Simulation summary

Calculations on Mg2SnGeO6 (space group R3) with PBEsol yield a volume per atom of 10.4 Å^3/atom.
Calculations on γ-CuI (space group F-43m) (+1% biaxial strain in the (111) plane) with GFN1-xTB (tight binding) yield a volume per atom of 30.0 Å^3/atom. In experiments on unstrained CuI (F-43m), the volume is 29.08 Å³/atom (diffraction).
Calculations on Al<sub>3</sub>CNi<sub>9</sub> (space group P4/mmm, #123) (under biaxial strain of +1.2% in the (001) plane) with PET-OMat-S (machine-learned potential) yield a volume per atom of 11.1 Å^3/atom.
Calculations on Al<sub>2</sub>LuO<sub>6</sub>Y (space group I-42m, #121) with rVV10+U yield a volume per atom of 10.3 Å^3/atom.